With GW (G₀W₀@r2SCAN), we obtain for Rb2SF4Cl2 [I4/m] a calculated band gap of 4.62 eV.
Calculations on SrGa2B2O7 [R32] with r²SCAN yield a mean electronic relative permittivity of 2.539, a long-wavelength refractive index (mean over directions) of 1.593 and a birefringence (extraordinary less ordinary index) of -0.040.
With HSE, we obtain for Bi2O3 [R-3c] a calculated smallest direct gap of 3.869 eV. When Bi2O3 (β, tetragonal, P-421c) is measured, the band gap is 2.58 eV.
Calculations on BeMg3SeS3 [Cm] with GGA-PBEsol yield an elastic Debye temperature of 351.6 K.
With GGA-PBEsol, we obtain for Fe3Pt2Ni [P4/mmm] a net moment of 1.60 μB per atom.
With HSEsol, we obtain for In7N3As3Sb [Imm2] a calculated band gap of 0.00 eV.
Calculations on RhAu2Zn3 [P4/mmm] (on the lattice of RhNi2Zn3) with r2SCAN+rVV10 yield a density of states within about 0.2 eV of the Fermi level of 0.268 states/eV per atom.
Calculations on PtTeBr2 [P2_1/m] (on the lattice of PtTeCl2) with SCAN+rVV10 yield a calculated band gap of 1.18 eV.
With HSE, we obtain for IrPd7 [Fm-3m] (remark: doubtful) a density of states within about 0.2 eV of the Fermi level of 1.184 states/eV per atom.
Calculations on PbHg2MgTe2S2 [C2] with GGA-PBEsol yield a shear modulus (Hill average) of 8.41 GPa, a Young's modulus (Hill average) of 23.19 GPa, a highest zone-centre vibration of the computed cell of 327.2 cm⁻¹, a Poisson's ratio (Hill average) of 0.379, a longitudinal speed of sound in a polycrystal of 2.577 km/s and a transverse speed of sound in a polycrystal of 1.138 km/s.
Calculations on Zn5NiV4O16 [C2/m] with MACE-MPA-0 (machine-learned potential) yield a transverse speed of sound in a polycrystal of 2.971 km/s and an elastic Debye temperature of 437.9 K.
With B1WC, we obtain for Rb3NbSeTe3 [R3m] (-2.4% biaxial strain in the (0001) plane) a calculated smallest direct gap of 2.023 eV.
With LDA (VWN), we obtain for TaPd3Si2 [P4/mmm] a density of states within about 0.4 eV of the Fermi level of 0.630 states/eV per atom.
With SevenNet-0 (machine-learned potential), we obtain for TiGaSi [Cmcm] (+1.2% biaxial strain in the (001) plane) a volume of 15.3 Å³ per atom.
Calculations on W3Ti [Pmm2] with GGA-PBEsol (remark: doubtful) yield a density of states within about 0.2 eV of the Fermi level of 0.883 states/eV per atom.
Calculations on Na2HgSiS3Se [Cm] with HSE yield a calculated smallest direct gap of 2.630 eV.
Calculations on hafnium indium carbide [R-3m] with r²SCAN yield a volume of 17.6 Å³ per atom.
Calculations on TaCu2Al [P4/mmm] (on the lattice of TaCo2Al) with WC (remark: doubtful) yield a density of states within about 0.2 eV of the Fermi level of 0.474 states/eV per atom.
With HSE, we obtain for TaCu2 [I4/mmm] an energy of formation of 0.17 eV per atom.
With r2SCAN+D3(BJ)-ATM, we obtain for YScV2O8 [I-4] a volume of 11.0 Å³ per atom.
With GGA-PBEsol, we obtain for PbCdSn2S4 [C2/m] (remark: without LO-TO splitting) a top optical phonon of 242 cm⁻¹.
Calculations on CaVZnF6 [P312] with r²SCAN yield a net moment of 0.33 μB per atom.
With AFQMC, we obtain for GaAl2P2N [Imm2] a cohesive energy of 4.299 eV/atom.
Calculations on NiAs-type magnesium sulphide with PET-OMAD-S (machine-learned potential) yield a volume of 17.5 Å³ per atom. Experimentally, MgS (Fm-3m) has a volume of 17.61 Å³/atom (diffraction).